First-principles data

| compound | space group | case | functional | remark | result | experiment |
|---|---|---|---|---|---|---|
| Nb1 O8 Ti2 Zr1 | C222, orthorhombic | - | r2SCAN | - | mean density of states in a window of roughly ±0.4 eV centred on EF 0.294 states/eV per atom; spin polarisation near the Fermi level 73.00 %; max. atomic spin moment ms 0.357 Bohr magnetons | - |
| (010)-oriented Bi1 Br1 Cd1 S2 surface | C2/m, monoclinic | t_film = 4.0 Å | PET-MAD-S 1.6 (machine-learned potential) | - | γ_surf 0.24 J/m² | - |
| CO2 | P3121 | (0001) surface, 6.1 Å film | PBE | - | γ_surf -1.08 J/m² | - |
| (010)-oriented Ca1 Sb2 surface | P2_1/m, monoclinic | t_film = 8.6 Å | r2SCAN | - | γ_surf 0.53 J/m² | - |
| Ag1 Cl6 Cs1 In1 Rb1 | F-43m, cubic | - | PBE+D3 | doubtful: it includes the strain energy of another functional's geometry | energy relative to the composition-weighted average of Cs2AgInCl6 and Rb2AgInCl6 in their Fm-3m forms -9.598 meV per atom | - |
| As1 K4 Li2 P1 | Amm2, orthorhombic | - | r2SCAN | - | V/N 29.4 Å³/atom | - |
| (110)-oriented gamma-TiAl surface | - | t_film = 10.0 Å | LDA | - | mean density of states in a window of roughly ±0.2 eV centred on EF 0.917 states/eV per atom | - |
| Mo1 N2 Ta1 | P3m1, trigonal | - | r2SCAN | - | mean density of states in a window of roughly ±0.4 eV centred on EF 0.315 states/eV per atom | - |
| (001)-oriented Na3 P1 S4 surface | I-43m, cubic | t_film = 10.4 Å | PBE+D3 | - | CBM depth below vacuum 3.37 eV | - |
| La2FeCoSi2 | P-4m2 | - | PBEsol | doubtful: the average over energy may be far from the value at the Fermi level itself, and can even change the other way | mean density of states in a window of roughly ±0.4 eV centred on EF 0.628 states/eV per atom | - |
| Ga2 Li2 S3 Se1 | Cm, monoclinic | - | PBEsol | - | bulk modulus B0 43 GPa | - |
| (110)-oriented beta-ZrSi surface | Cmcm, orthorhombic | t_film = 10.5 Å | PBEsol | - | average nearest-neighbor distance 2.554 Å; film thickness measured between the outermost atomic centers 8.966 Å; shortest interatomic distance d_min 2.422 Å | - |
| Ge1 Si1 Ti1 | Fdd2, orthorhombic | neutral V(Ge) defect, pure-element reservoirs, 36-atom supercell | r2SCAN | - | E_form 1.99 eV | - |
| C2 Nb1 Ta1 | C2/m, monoclinic | - | PBEsol | - | bulk modulus B0 332 GPa | - |
| H4 K2 Pt1 | I4/mmm, tetragonal | - | PBEsol | - | V/N 17.6 Å³/atom | - |
| TiO2(B) | - | (001) facet, t_film = 6.3 Å | PBE | - | calculated direct gap Eg,dir 2.798 eV | bulk TiO2 (anatase, I41/amd): smallest direct gap 3.98 eV (experiment quoted from earlier work) |
| (110)-oriented L10 FePt surface | - | t_film = 11.4 Å | PBEsol | - | mean density of states in a window of roughly ±0.2 eV centred on EF 0.889 states/eV per atom; max. atomic spin moment ms 3.055 Bohr magnetons | - |
| HInO2 | Pmn21 | (100) surface, 6.6 Å film | PBEsol | - | valence band maximum below the vacuum level 6.76 eV | - |
| Cd3 Hg2 Se2 Te3 | Cm, monoclinic | neutral V(Se) defect (next to 1 Cd and 3 Hg), 30-atom simulation cell | HSE06 | - | calculated largest spacing between adjacent energy levels near the Fermi level 1.151 eV; calculated energy gap between occupied and unoccupied states 1.151 eV | - |
| Ge1 Sb1 Sc1 Te4 | R3m, rhombohedral | - | rev-vdW-DF2 | - | lattice parameter along the a axis 4.189 Å; c-axis lattice parameter 41.15 Å; volumetric mass density 5.974 g/cm³; average nearest-neighbor distance 2.931 Å; average interlayer spacing 13.72 Å | - |
| (11-20)-oriented Co1 Rh1 surface | R-3m, rhombohedral | t_film = 6.5 Å | PBEsol | - | average nearest-neighbor distance 2.463 Å; film thickness measured between the outermost atomic centers 5.100 Å; shortest interatomic distance d_min 2.369 Å | - |
| (110)-oriented N2 O1 Si2 surface | Cmc2_1, orthorhombic | t_film = 4.7 Å | r2SCAN | - | average nearest-neighbor distance 1.627 Å; film thickness measured between the outermost atomic centers 3.088 Å; shortest interatomic distance d_min 1.597 Å | - |
| Nb1 S4 Sb1 | - | two-dimensional structure | PBE | - | vacuum work function 5.64 eV | - |
| Hf1 O4 Sn1 | P2_1/m, monoclinic | - | HSE06@PBE | - | calculated Eg 3.93 eV | - |
| Hf3 S6 Se2 Sn1 | C2/m, monoclinic | - | r2SCAN+rVV10 | - | energy relative to the composition-weighted average of Sn2SeS3 and Hf2SeS3 in their P-3m1 forms 41.32 meV per atom | - |
| Na3Cl2Br | I4/mmm | (110) surface, 5.7 Å film | PBE0@PBE | - | calculated Eg 6.74 eV | - |
| As1 B1 | P3m1, trigonal | two-dimensional structure, 1 layer thick | HSE06@PBE | - | calculated Eg 1.19 eV | bulk As1 B1 (cubic (zinc blende), F-43m): band gap 1.82 eV (single crystal, 300 K, UV-visible absorption) |
| ThSi | Pnma | Sc substituting for Th, 1 in 16 | r2SCAN+SOC | - | mean density of states in a window of roughly ±0.4 eV centred on EF 0.648 states/eV per atom | - |
| delta-Pd2Al3 | P-3m1 | neutral Al-on-Pd antisite, 30-atom cell, Al-rich | PBE | - | E_form 0.05 eV | - |
| (0001)-oriented Au2 Cu1 surface | P-3m1, trigonal | t_film = 13.3 Å | PBE | - | vacuum work function 4.90 eV | - |
| (100)-oriented Hf1 O4 Zr1 surface | I-4m2, tetragonal | t_film = 6.0 Å | vdW-DF-C09 | doubtful: it includes the strain energy of another functional's geometry | γ_surf 1.25 J/m² | - |
| (11-20)-oriented C2 Ge1 Si2 Sn1 surface | P3m1, trigonal | t_film = 3.5 Å | PBE | doubtful: it includes the strain energy of another functional's geometry | γ_surf 0.74 J/m² | - |